When P2 Se5 in #14 is calculated with rVV10, the ΔEf is 0.02 eV per atom.
We ran HSE06+D3 on almandine garnet Fe3Al2Si3O12 (remark: D3 may have made this false) and found that its ΔEf is -2.66 eV per atom. Experimentally, it has a formation enthalpy of -5261.3 kJ/mol, or -2.7265 eV/atom (almandine, 298 K).
We ran vdW-DF2 on alpha-TeO2 in #92 and found that its ΔEf is -1.13 eV per atom. In experiments on it, the formation enthalpy is -323.6 kJ/mol, or -1.118 eV/atom (298 K).
We ran RPBE on gurimite (Ba3V2O8) and found that its ΔEf is -2.76 eV per atom.
We ran MS2 on defect chalcopyrite HgIn2Te4 in I-4 and found that its ΔEf is -0.26 eV per atom.
When ilmenite-type CoTiO3 is calculated with RPBE, the ΔEf is -1.94 eV per atom. Measurements on it find a formation enthalpy of -291.5 kcal/mol (298 K).
When In2 S5 Zn2 in #160 is calculated with vdW-DF-cx, the ΔEf is -0.63 eV per atom.
We ran rev-vdW-DF2 on khatyrkite (CuAl2) and found that its ΔEf is -0.17 eV per atom. Measurements on it find a formation enthalpy of -9.75 kcal/mol (298 K).
We ran LAK on skutterudite RhSb3 and found that its ΔEf is -0.40 eV per atom. Experiment gives it a formation enthalpy of -140 kJ/mol (give or take 0.022, by direct synthesis calorimetry).
We ran revPBE on Y2C electride and found that its ΔEf is -0.31 eV per atom.
We ran r2SCAN+rVV10 on 3R-CuFeO2 and found that its ΔEf is -1.24 eV per atom. When it is measured, the formation enthalpy is -512.9 kJ/mol (298 K, Kubaschewski's thermochemical tables).
When cubic Tl2O3 is calculated with vdW-DF2, the ΔEf is -0.76 eV per atom. Measurements on it find a formation enthalpy of -0.819 eV/atom (C-M2O3 type, 298 K).
We ran revPBE+D3 on Cl1 O1 Ti1 in #59 and found that its ΔEf is -2.28 eV per atom. Experimentally, it has a formation enthalpy of -180 kcal/mol (298 K).
When Nd3 Te4 in #220 is calculated with r2SCANh, the ΔEf is -1.75 eV per atom.
We ran optB88-vdW on orthorhombic SmAlO3 and found that its ΔEf is -3.61 eV per atom. Experiment gives it a formation enthalpy of -1790 kJ/mol, or -3.7104 eV/atom (perovskite, 298 K).
We ran optB88-vdW on Cs2SnP2Se6 in P21/c and found that its ΔEf is -0.63 eV per atom.
We ran r2SCAN+D3 on Ag7 As1 S6 in #198 and found that its ΔEf is -0.14 eV per atom. In experiments on it, the formation enthalpy is -201.9 kJ/mol (powder, 298 K, EMF with solid electrolyte).
When Th7Rh3 in P63mc is calculated with optB88-vdW, the ΔEf is -0.60 eV per atom. In the lab, Th7Rh3 (P63mc) shows a formation enthalpy of -757.3 kJ/mol (hexagonal, 298 K).
We ran DFT-LDA on Al1 Cl1 O1 in #59 and found that its ΔEf is -2.69 eV per atom. Experiment gives it a formation enthalpy of -794.8 kJ/mol (powder, 298 K, solution calorimetry).
We ran HSE06+D3 on A15 Cr3Si and found that its ΔEf is -0.08 eV per atom. Experimentally, Cr3Si (Pm-3n) has a formation enthalpy of -30 kcal/mol (298 K).
When K2AgVS4 in Fddd is calculated with RPBE, the ΔEf is -0.95 eV per atom.
When Ba1 Cu1 Ho2 O5 in #62 is calculated with RPBE, the ΔEf is -2.53 eV per atom.
We ran BLYP on Gd1 Pd3 in #221 and found that its ΔEf is -0.90 eV per atom. Experimentally, it has a formation enthalpy of -319 kJ/mol (powder, direct synthesis calorimetry).
We ran LAK on 1T-NiTe2 in P-3m1 and found that its ΔEf is -0.14 eV per atom. As measured, it has a formation enthalpy of -21 kcal/mol, or -0.304 eV/atom (298 K).
We ran optB86b-vdW on Cu1 K2 Nb1 S4 in #70 and found that its ΔEf is -1.12 eV per atom.
When O'3-NaNiO2 in C2/m is calculated with HSEsol, the ΔEf is -1.40 eV per atom.
When pyrite-type SiAs2 in #205 is calculated with r2SCAN0, the ΔEf is 0.04 eV per atom. In experiments on SiAs2 (Pbam), the formation enthalpy is -11.1 kJ/mol (298 K, direct synthesis drop calorimetry).
When A15 V3Ir in #223 is calculated with DFT (PBEsol), the ΔEf is -0.50 eV per atom.
We ran DFT (PBEsol) on awaruite (FeNi3) and found that its ΔEf is -0.07 eV per atom.
We ran hybrid DFT (HSE06) on rock-salt KBr and found that its ΔEf is -1.89 eV per atom. Experimentally, it has a formation enthalpy of -2.0407 eV/atom (B1, 298.15 K).
When B4 O7 Pb1 in #31 is calculated with HSEsol, the ΔEf is -2.42 eV per atom. Experiment gives it a formation enthalpy of -2858 kJ/mol (298 K).
We ran RPBE on UO in Fm-3m and found that its ΔEf is -2.09 eV per atom.